Compound; Symmetry; Method; Volume [Å³ per atom]; observed
LuH2Br; R-3m; MACE-MPA-0+D3(BJ) (machine-learned potential); 14.6; -
HfTaAl2; Cmmm; PBEsol; 17.2; -
Sr2Ge; Fm-3m; OFR2; 36.1; Sr2Ge (Pnma): volume 33.67 Å³/atom (diffraction)
TiWSi; I4mm; PBEsol; 14.6; -